Calculated properties

MACE-MPA-0 (machine-learned potential) gives As substituting for Se (site 1 of 2) in HfSeS (P-3m1) (1 in 16) (remark: doubtful: it includes the strain energy of another functional's geometry) a substitution energy E_sub of 1.85 eV.
GGA-PBE gives a (112̄0)-oriented trigonal C1 Mo1 N1 Ta1 surface (P3m1, trigonal) (8.8 Å film) a surface energy of 2.49 J m⁻².
WC gives rhombohedral CuCrS₂ (copper chromium disulfide) (R3m, rhombohedral) a theoretical width of the largest electronic gap close to E_F of 0.351 eV and a theoretical HOMO-LUMO energy gap ΔE_HL of 0.351 eV. Experimentally, CuCrS2 (R3m) has a band gap of 0.83 eV (nanostructure, UV-vis-NIR absorption).
PBE+D3(BJ) gives a neutral Mo-on-vanadium antisite (Mo_V) in hexagonal molybdenum vanadium sulfide (MoVS₄) (P6̄m2, hexagonal) (24-atom cell) a density of states N(E) averaged over approximately E_F ± 0.4 eV of 0.320 states/eV per atom, a spin polarization near E_F of -7.43 %, a total spin moment per cell of 0.805 μ_B and a maximum site-projected spin moment of 0.242 μ_B.
GGA-PBEsol gives rhombohedral copper titanium chromium sulfide (Cu₂TiCr₃S₈) (R3̄m, rhombohedral) a formation enthalpy of -0.81 eV atom⁻¹.
GGA-PBEsol predicts that a neutral Zr-on-Ge antisite (Zr_Ge) (site 2 of 2) in tetragonal Ge2 Hf1 O8 Zr1 (I4̄m2, tetragonal) (36-atom cell) has an average displacement of first-nearest-neighbor atoms away from the defect site of 0.150 angstrom and a maximum atomic displacement in the host lattice of 0.159 angstrom.
GGA-PBE predicts that Li2Zn2PAs (R3m) has an average electron effective mass of 0.09 m0.
rSCAN predicts that a sheet of Ge4H has an electron affinity χ of 3.98 eV.
GGA-PBE predicts that a neutral In-site vacancy (V_In) (site 4 of 4) in monoclinic aluminum indium gallium phosphide (Al₂In₂GaP₅) (Pm, monoclinic) (40-atom cell) (remark: doubtful: the moment doesn't fit the electron count, so bands are partly filled on this k-mesh) has a total spin moment per cell of 0.565 μ_B and a maximum site-projected spin moment of 0.089 μ_B.
PBE+D3(BJ) predicts that a neutral S vacancy (site 2 of 3) in Mo2S3Se (Pmn21) (24-atom cell) has an average displacement of first-nearest-neighbor atoms away from the defect site of -0.024 angstrom and a maximum atomic displacement in the host lattice of 0.050 angstrom.
GGA-PBE gives a (100) film of FeCo2Ni2 (about 11 Å thick (on the ordered crystal's own axes)) a magnetic moment per atom of 1.47 μ_B/atom.
GGA-PBE predicts that a (110)-oriented rock-salt scandium(III) nitride surface (Fm3̄m, cubic) (12.8 Å film) has a VBM depth below vacuum of 3.33 eV.
GGA-PBE gives tetragonal aluminum indium nitride (AlInN₂) (P4/mmm, tetragonal) (remark: doubtful: it includes the strain energy of another functional's geometry) a mixing enthalpy with respect to Fm3̄m AlN and Fm3̄m InN of 298.2 meV/atom.
HSEsol gives the (100) surface plane of tetragonal indium aluminum arsenide (In₂AlAs₃) (I4̄m2, tetragonal) (6.3 Å film) an electron affinity χ of 4.56 eV.
r²SCAN gives a (100)-oriented orthorhombic C1 Mo2 Si1 surface (Pmn2₁, orthorhombic) (4.5 Å film) a work function φ of 4.28 eV.
GGA-PBE gives the (11-20) surface of Li2NbBiO6 (R-3) (10.4 Å film) a VBM depth below vacuum of 7.13 eV.
r²SCAN predicts that the (001) surface of ZrSi2 (Cmcm) (3.7 Å film) has a density of states N(E) averaged over approximately E_F ± 0.2 eV of 0.492 states/eV per atom.
DFT-LDA predicts that a neutral Se self-interstitial (Seᵢ) in orthorhombic silicon(IV) selenide (under +1.5% of biaxial strain in the (100) plane, 36-atom cell, Se-rich) (remark: doubtful: it includes the strain energy of another functional's geometry) has an E_f of 0.53 eV.
PW91 predicts that the (010) surface plane of orthorhombic TiSi (titanium monosilicide) (Cmmm, orthorhombic) (12.5 Å film) has a density of states N(E) averaged over approximately E_F ± 0.2 eV of 0.682 states/eV per atom.
PBE+D3(BJ) gives the (100) surface plane of tetragonal In₂Te₅ (diindium pentatelluride) (I4/m, tetragonal) (8.0 Å film) (remark: doubtful: it includes the strain energy of another functional's geometry) a surface energy of 0.43 J m⁻².
PBE+D3(BJ) gives a sheet of 3R-niobium(IV) sulfide (3 layers) a work function φ of 6.10 eV.
rev-vdW-DF2 gives rhombohedral molybdenum tin sulfide (MoSn₂S₆) (R3̄, rhombohedral) an atomic volume of 21.6 Å³/atom.
GGA-PBEsol gives monoclinic Cd4 S1 Se1 Te2 (Cm, monoclinic) (remark: without LO-TO splitting) an ω_max(Γ) of 262 1/cm.
MACE-MPA-0 (machine-learned potential) gives the (10-11) surface of CaCd2Sb2 (P-3m1) (7.1 Å film) a surface energy of 0.51 J m⁻².
HSE06@PBE predicts that a sheet of 1T-hafnium(IV) selenide (P3̄m1, trigonal) (2 layers) has a theoretical E_g^dir of 2.367 eV. Experiment gives bulk HfSe2 (1T, P-3m1) a smallest direct gap of 2.02 eV (reflectivity).
PET-OMat-S+D3(BJ) (machine-learned potential) predicts that orthorhombic Se3 Te1 W2 (Pmc2₁, orthorhombic) has a formation enthalpy of -0.42 eV atom⁻¹.
PBE+D3(BJ) predicts that a (010)-oriented monoclinic Ge1 N4 Si1 Sn1 surface (P2₁/m, monoclinic) (7.9 Å film) (remark: doubtful: it includes the strain energy of another functional's geometry) has a surface energy of 2.00 J m⁻².
PET-MAD-S 1.6+D3(BJ) (machine-learned potential) predicts that BiSbS2Te (P2/m) has a B_0 of 37 GPa.
r²SCAN+D3(BJ) predicts that orthorhombic Ge1 Te4 Zr1 (Cmc2₁, orthorhombic) has a lattice constant a of 4.007 angstrom, a length of lattice vector b of 16.23 angstrom and a c lattice constant of 11.06 angstrom. Experimentally, it has a = 3.986, b = 15.95, c = 11.021 Å (orthorhombic layered, single crystal XRD, on the paper's own axes).
PBE+D4 gives the (110) surface of CdZnTe2 (I-42d) (8.9 Å film) an electron affinity χ of 3.18 eV.
GGA-PBE predicts that monoclinic rubidium lanthanum aluminum arsenide (RbLaAl₂As₂) (Pm, monoclinic) has a lattice constant a of 5.661 angstrom, a length of lattice vector b of 4.100 angstrom and a c lattice constant of 8.875 angstrom.
PET-MAD-S 1.6 (machine-learned potential) gives Pd3PtGeSi3 (Pm) a polycrystalline shear wave velocity of 2.669 km s⁻¹ and a Debye temperature (elastic) of 358.6 K.